Simulation summary

formula	space group	system	method	result	measured
cadmium mercury zinc telluride (CdHgZnTe3)	#156	-0.8% uniaxial deformation along [11-20]	DFT-PBE	lattice constant a 4.590 Å; lattice constant c 11.28 Å; density 6.181 g/cm³; mean distance to the nearest neighbour 2.771 Å; shortest distance from Te to its first shell of neighbours 2.675 Å; longest distance from Te to its first shell of neighbours 2.865 Å	-
Bi2 O2 Se1	#139	+1.6% (110) biaxial strain	DFT-PBEsol	lattice constant a 3.891 Å; lattice constant c 12.35 Å; density 9.401 g/cm³; mean distance to the nearest neighbour 2.514 Å; shortest distance from Se to its first shell of neighbours 3.266 Å; longest distance from Se to its first shell of neighbours 3.891 Å	unstrained Bi2 O2 Se1 (tetragonal layered, I4/mmm): a = 3.88, c = 12.16 Å
ordered In0.5Ga0.5Te	#187	+1.6% (0001) biaxial strain	PBE+D3(BJ)	lattice constant a 4.249 Å; lattice constant c 16.95 Å; density 5.509 g/cm³; mean distance to the nearest neighbour 2.701 Å; shortest distance from Te to its first shell of neighbours 2.729 Å; longest distance from Te to its first shell of neighbours 2.840 Å	-
zinc tin oxide (ZnSnO3)	#12	-3% uniaxial deformation along [001]	DFT (LDA)	lattice constant a 12.86 Å; lattice constant b 3.221 Å; lattice constant c 5.805 Å; density 6.570 g/cm³; mean distance to the nearest neighbour 1.938 Å; shortest distance from Zn to its first shell of neighbours 1.893 Å	-
B1 Li1 S2	#156	-2% uniaxial deformation along [0001]	DFT (LDA)	lattice constant a 3.297 Å; lattice constant c 6.004 Å; density 2.406 g/cm³; mean distance to the nearest neighbour 1.941 Å; shortest distance from B to its first shell of neighbours 1.752 Å; longest distance from B to its first shell of neighbours 1.752 Å	-
Ge1 Pd1 Pt1 Si1	#6	-3% (100) biaxial strain	DFT-PBE	lattice constant a 5.914 Å; lattice constant b 3.530 Å; lattice constant c 5.968 Å; density 10.72 g/cm³; mean distance to the nearest neighbour 2.464 Å; shortest distance from Si to its first shell of neighbours 2.438 Å	-
rhombohedral Sb	-	+1% uniaxial deformation along [11-20]	DFT-PBE	lattice constant a 4.377 Å; lattice constant c 11.45 Å; density 6.343 g/cm³; mean distance to the nearest neighbour 2.949 Å; shortest distance from Sb to its first shell of neighbours 2.949 Å; longest distance from Sb to its first shell of neighbours 2.963 Å	unstrained Sb (grey, R-3m): density 6.69 g/cm³; unstrained Sb (rhombohedral, R-3m): a = 4.308, c = 11.274 Å (298 K)
Ge7Si	Pmm2	-	DFT-PBEsol	lattice constant a 4.001 Å; lattice constant b 7.997 Å; lattice constant c 5.644 Å; density 4.934 g/cm³; mean distance to the nearest neighbour 2.434 Å; shortest distance from Si to its first shell of neighbours 2.411 Å	-
thortveitite-type In2Ge2O7	#12	-	DFT-PBE	lattice constant a 6.740 Å; lattice constant b 8.987 Å; lattice constant c 5.026 Å; density 5.438 g/cm³; mean distance to the nearest neighbour 1.848 Å; β of the conventional cell 102.4 °	a = 6.647, b = 8.773, c = 4.918 Å (300 K, X-ray diffraction, on the paper's own axes)
Sb1 Sc1 Se3	#160	at 8 GPa	DFT-r2SCAN	lattice constant a 3.773 Å; lattice constant c 27.05 Å; density 6.030 g/cm³; mean distance to the nearest neighbour 2.631 Å; mean distance from the Sc site to its 6 nearest neighbours 2.774 Å	-
W2MoReS8	Imm2	-1.2% uniaxial strain along [100]	PBE+D3(BJ)	lattice constant a 3.100 Å; lattice constant b 24.27 Å; lattice constant c 5.475 Å; density 7.307 g/cm³; mean distance to the nearest neighbour 2.393 Å; shortest distance from W to its first shell of neighbours 2.399 Å	-
sodium bismuth chloride (NaBiCl4)	-	2D form	DFT-PBEsol	lattice constant a 4.048 Å; lattice constant b 7.173 Å; mean distance to the nearest neighbour 2.712 Å; height between the outermost atoms 3.080 Å	-
Cu2Cr3GaO8	R-3m	-	PBE+U	lattice constant a 5.984 Å; lattice constant c 14.62 Å	-
Ti4NiCu3Al4 intermetallic	#6	-0.75% (001) biaxial strain	DFT-PBE	lattice constant a 4.937 Å; lattice constant b 8.006 Å; lattice constant c 4.992 Å; density 5.246 g/cm³; mean distance to the nearest neighbour 2.536 Å; shortest distance from Cu to its first shell of neighbours 2.388 Å	-
Co5CuSn2 intermetallic	#25	-	DFT-PBEsol	lattice constant a 4.202 Å; lattice constant b 5.294 Å; lattice constant c 4.519 Å; density 9.838 g/cm³; mean distance to the nearest neighbour 2.504 Å	-
molybdenum rhenium sulfide (MoReS4)	-	2D form	DFT-PBEsol	lattice constant a 3.082 Å; lattice constant b 5.455 Å; mean distance to the nearest neighbour 2.377 Å; height between the outermost atoms 3.294 Å	-
LaNiAl2 intermetallic	#65	-0.75% (001) biaxial strain	DFT-PBEsol	lattice constant a 4.238 Å; lattice constant b 17.57 Å; lattice constant c 4.216 Å; density 5.321 g/cm³; mean distance to the nearest neighbour 2.612 Å; shortest distance from Ni to its first shell of neighbours 2.392 Å	-
lutetium bismuth aluminum oxide (LuBiAl2O6)	#225	-	DFT-PBEsol	lattice constant a 7.398 Å; density 8.757 g/cm³; mean distance to the nearest neighbour 2.003 Å; shortest distance from Al to its first shell of neighbours 1.850 Å; longest distance from Al to its first shell of neighbours 1.850 Å	-
YMnWO6	C2/c	-	PBE+U	lattice constant a 5.329 Å; lattice constant b 8.840 Å; lattice constant c 9.792 Å; β of the conventional cell 91.80 °	-
ordered Hf0.5Ti0.5O2	#11	-	DFT-PBEsol	lattice constant a 5.605 Å; lattice constant b 3.339 Å; lattice constant c 7.181 Å; density 7.634 g/cm³; mean distance to the nearest neighbour 1.970 Å; β of the conventional cell 110.0 °	Hf0.5Ti0.5O2 (Pbcn): density 7.21 g/cm³
lutetium chromium iron oxide (LuCr3Fe4O12)	#12	-	PBE+U	lattice constant a 10.35 Å; lattice constant b 7.748 Å; lattice constant c 7.351 Å; β of the conventional cell 133.9 °	-
ordered Co2Hf0.5Zr0.5Si2	#12	+2% (100) biaxial strain	DFT-PBE	lattice constant a 10.22 Å; lattice constant b 3.809 Å; lattice constant c 7.620 Å; density 7.456 g/cm³; mean distance to the nearest neighbour 2.385 Å; shortest distance from Si to its first shell of neighbours 2.247 Å	-
La3FeAl2O9	Cmmm	+3% biaxial strain in the (001) plane	DFT-PBEsol	lattice constant a 5.522 Å; lattice constant b 16.57 Å; lattice constant c 3.724 Å; density 6.536 g/cm³; mean distance to the nearest neighbour 2.050 Å; shortest distance from Fe to its first shell of neighbours 1.862 Å	-
HfWO5	C2	at 8 GPa	DFT-PBEsol	lattice constant a 12.71 Å; lattice constant b 4.772 Å; lattice constant c 5.471 Å; density 9.176 g/cm³; mean distance to the nearest neighbour 1.886 Å; mean distance from the W site to its 6 nearest neighbours 1.928 Å	-
α-LiAlO2	-	+1% (0001) biaxial strain	DFT-PBE	lattice constant a 2.853 Å; lattice constant c 14.30 Å; density 3.256 g/cm³; mean distance to the nearest neighbour 1.989 Å; shortest distance from Al to its first shell of neighbours 1.939 Å; longest distance from Al to its first shell of neighbours 1.939 Å	unstrained LiAlO2 (α, NaHF2 type, R-3m): a = 2.801, c = 14.214 Å; unstrained LiAlO2 (α, R-3m): density 3.401 g/cm³
As1 In3 Sb2	#44	-	DFT-PBEsol	lattice constant a 4.515 Å; lattice constant b 13.54 Å; lattice constant c 6.364 Å; density 5.660 g/cm³; mean distance to the nearest neighbour 2.703 Å; shortest distance from As to its first shell of neighbours 2.641 Å	-
molybdenum tungsten oxide (MoWO5)	#107	-	DFT-PBE	lattice constant a 5.266 Å; lattice constant c 9.087 Å; density 4.741 g/cm³; mean distance to the nearest neighbour 1.882 Å; shortest distance from O to its first shell of neighbours 1.848 Å; longest distance from O to its first shell of neighbours 1.913 Å	-
SrEuAl8 intermetallic	#65	-3% (001) biaxial strain	DFT-PBE	lattice constant a 6.038 Å; lattice constant b 10.90 Å; lattice constant c 6.390 Å; density 3.598 g/cm³; mean distance to the nearest neighbour 2.717 Å; shortest distance from Eu to its first shell of neighbours 3.270 Å	-
Ge2 Ni3 Pt1 Si2	#6	-	DFT-PBE	lattice constant a 5.391 Å; lattice constant b 3.493 Å; lattice constant c 5.863 Å; density 8.612 g/cm³; mean distance to the nearest neighbour 2.354 Å; β of the conventional cell 90.38 °	-
S	P3221	at 3 GPa	PBE+D3(BJ)	lattice constant a 3.949 Å; lattice constant c 4.437 Å; density 2.665 g/cm³; mean distance to the nearest neighbour 2.083 Å; shortest distance from S to its first shell of neighbours 2.083 Å; longest distance from S to its first shell of neighbours 2.083 Å	S (octahedral (orthorhombic), Fddd) at ambient pressure: density 2.07 g/cm³ (273 K)
ordered Cs0.5K0.5MnF3	#123	-	PBE+U	lattice constant a 6.125 Å; lattice constant c 4.313 Å	-
quartz-type BPO4	-	+1% (0001) biaxial strain	DFT-PBEsol	lattice constant a 4.538 Å; lattice constant c 9.934 Å; density 2.974 g/cm³; mean distance to the nearest neighbour 1.478 Å; shortest distance from B to its first shell of neighbours 1.466 Å; longest distance from B to its first shell of neighbours 1.468 Å	BPO4 (high-pressure trigonal, quartz form, P3121): density 3.069 g/cm³ (X-ray density); BPO4 (low-quartz, P3121): a = 4.47, c = 9.93 Å (prepared under high pressure)